Q: What does HSE06 hybrid DFT give for C2 Cs2 Pt1 [P-3m1]?
A: The theoretical Eg (direct) is 1.988 eV.

Q: What does PBE0 give for B2 La1 O6 Sc1 [R-3] (-0.75% strain applied along the [11-20] axis)?
A: The theoretical Eg (direct) is 7.502 eV.

Task: estimate the WC result for BiSbSe3 [Cc].
Answer: theoretical Eg (direct) 0.503 eV

Task: estimate the GW (G₀W₀@PBE) result for Hf1 Pt1 Si1 [F-43m] ((110) biaxial strain, ε = +2%).
Answer: theoretical Eg (direct) 2.016 eV

Task: estimate the LAK result for a two-dimensional (2D) nanosheet of Sb2 Se2 Te1.
Answer: theoretical Eg (direct) 1.228 eV

Q: What does B3PW91 give for antifluorite potassium telluride ([001]–[110] shear strain: +6.75%)?
A: The theoretical Eg (direct) is 3.600 eV.

Task: estimate the DFT (PBEsol) result for WMoS2Se2 [Pm].
Answer: theoretical Eg (direct) 1.192 eV
When WMoS2Se2 (alloy, P63/mmc) is measured, the optical gap is 1.74 eV (nanostructure, UV-Vis absorbance).

Q: What does GW (G₀W₀@PBE) give for cubic NaTaO3 [Pm-3m]?
A: The theoretical Eg (direct) is 4.502 eV.
Experimentally, NaTaO3 (orthorhombic perovskite, Pnma) has a band gap of 4.0 eV.

Q: What does r2SCAN meta-GGA give for 1T-SnSe2 [P-3m1]?
A: The theoretical Eg (direct) is 1.178 eV.
Experiment gives it a smallest direct gap of 1.62 eV (CdI2 type, single crystal, 300 K, forbidden direct transitions, optical absorption edge).

Q: What does WC give for a two-dimensional (2D) nanosheet of Cd1 Mo1 O6 Se1 (biaxially strained in plane by +3%)?
A: The theoretical Eg (direct) is 2.753 eV.

Q: What does r2SCAN+rVV10 give for cubic barium tin oxide [Pm-3m]?
A: The theoretical Eg (direct) is 1.996 eV.
Experimentally, it has a smallest direct gap of 3.5 eV (cubic perovskite, approximate).

Task: estimate the DFT (PBE) result for rock-salt zinc(II) oxide [Fm-3m] ((001) biaxial strain, ε = +1.5%).
Answer: theoretical Eg (direct) 1.782 eV
As measured, unstrained ZnO (P63mc) has a band gap of 3.3 eV (298 K).

Task: estimate the HSE06@PBE result for ordered Hf0.75Zr0.25O2 [P1].
Answer: theoretical Eg (direct) 5.871 eV

Task: estimate the HSE03 result for Al1 Cs2 H6 Li1 [Fm-3m].
Answer: theoretical Eg (direct) 3.554 eV

Task: estimate the HSE06@PBE result for AlTaO4 (aluminium tantalate) [Pnc2].
Answer: theoretical Eg (direct) 5.859 eV

Task: estimate the HSEsol result for ordered W0.5Mo0.5S2 [C2/m].
Answer: theoretical Eg (direct) 2.093 eV
When W0.5Mo0.5S2 (alloy, P63/mmc) is measured, the smallest direct gap is 1.92 eV (80 K, reflectance).

Task: estimate the HSE06@PBE result for ordered CdSe0.5Te0.5 [R3m] (+2% equibiaxial strain in (0001), other strain components zero).
Answer: theoretical Eg (direct) 0.745 eV

Task: estimate the HSE06 hybrid DFT result for SnMoS4 [P-6m2].
Answer: theoretical Eg (direct) 1.349 eV

Task: estimate the DFT-LDA result for Bi1 S3 Sb1 [Cm].
Answer: theoretical Eg (direct) 0.505 eV

Q: What does DFT (PBE) give for Al1 Lu1 O3 [P3m1]?
A: The theoretical Eg (direct) is 2.790 eV.

Q: What does HSE06@PBE give for ordered GaTe0.75Se0.25 [P3m1] ((0001) biaxial strain, ε = +1.5%)?
A: The theoretical Eg (direct) is 0.269 eV.

Q: What does DFT (PBE) give for Ga2AlN3 [Immm] (-1% uniaxial strain along [100])?
A: The theoretical Eg (direct) is 1.505 eV.
Experimentally, Ga2AlN3 (alloy, P63mc) has a band gap of 4.09 eV (film, photoluminescence peak).

Task: estimate the DFT (PBEsol) result for TiO2 [Fm-3m] (on the lattice of ZrO2).
Answer: theoretical Eg (direct) 1.483 eV
In experiments on unstrained TiO2 (anatase, I41/amd), the smallest direct gap is 3.5 eV.

Q: What does DFT (PBE) give for Hf1 O6 Pb2 Ti1 [R3m]?
A: The theoretical Eg (direct) is 2.762 eV.